Computed values

## CdCaNaAs (#216)
PBEsol+D3(BJ) results
formation enthalpy: -0.5 eV atom⁻¹

## Sr2RuH6 (Fm-3m), +2% biaxial strain in the (001) plane
DFT-r2SCAN results
V/N: 13 Å³ per atom
lab value: unstrained Sr2RuH6 (Fm-3m): volume = 12.19 Å³/atom (diffraction)

## La2AuZnSi2 (P-6m2)
vdW-DF-C09 results
calculated VBM–CBM gap: 0.0 eV

## RhIrMo₂ (#123)
DFT-PBEsol results
room-temperature resistivity: 7 μΩ-cm

## CaPtO3 (Cmcm)
DFT-r2SCAN results
crystallographic density Dx: 8.235 g cm⁻³
mean NN distance: 2.080 angstrom
a-axis length: 3.142 angstrom
unit-cell parameter b: 9.891 angstrom
lattice parameter c: 7.350 angstrom
mean Pt-site bond distance (CN = 6): 2.036 angstrom
lab value: a = 3.126, b = 9.92, c = 7.351 Å (on the paper's own axes)

## zincblende ZnSe (#216), uniaxial strain ε = +4.5% along [110]
DFT-HSE06 results
calculated VBM–CBM gap: 2.2 eV
lab value: unstrained ZnSe (cubic, F-43m): band gap = 2.8 eV

## fcc Cu, uniaxial strain ε = +1% along [001]
PET-OMAD-S (machine-learned potential) results
energy relative to the unstrained structure: 0.275 meV per atom
uniaxial stress (+ tensile, − compressive): 0.785 GPa

## WTa₂Ge₆ (#21)
SevenNet-l3i5 (machine-learned potential) results
V/N: 16 Å³ per atom

## Nb₂Ca₂O₇ (#12)
DFT-PBEsol results
Hill shear modulus: 29.80 GPa
polycrystalline Young's modulus (Hill): 80.64 GPa
polycrystalline Poisson's ratio ν (Hill average): 0.353
vL (polycrystal): 6.031 km s⁻¹
aggregate shear-wave velocity VS: 2.873 km s⁻¹

## CaPt2Ge2 (I4/mmm)
DFT-PBEsol results
lowest Γ-point phonon frequency excluding acoustic modes (imaginary reported as negative): 28.73 cm^-1

## GaVF₆ (#148)
TM results
max. atomic spin moment ms: 1.830 μB

## Ti₃TaC₂N₂ (#123), lattice parameters set to HfTi₃C₂N₂ values
DFT-PBEsol results
electronic DOS in a window of about ±0.2 eV centered on the Fermi energy: 0.363 states/eV per atom

## AlB2-type CaSi2 (P6/mmm)
DFT (LDA) results
formation enthalpy: -0.4 eV atom⁻¹
lab value: CaSi2 (6-layer polytype, R-3m): formation enthalpy = -113.4 kJ/mol, or -0.3918 eV/atom (powder, 298 K, Knudsen effusion mass spectrometry and microbalance)

## Al₈As₇Sb (#115)
DFT-PBEsol results
remark: doubtful
static dielectric constant ε0: 12

## h-BN, sheared by +1.2% between the [11-20] and [0001] axes
QSGW results
remark: doubtful: the step to a band edge, which was taken from another method's bands, may not hold here
calculated minimum direct band gap: 7.355 eV
lab value: BN (hexagonal (layered), P63/mmc): smallest direct gap = 6.42 eV (film, 300 K, photocurrent excitation spectroscopy)

## Ga₄ZnP₄S (#160), +1.5% (11-20) biaxial strain
vdW-DF2 results
energy relative to the unstrained structure: 3.871 meV per atom
average in-plane stress (tensile positive): 1.989 GPa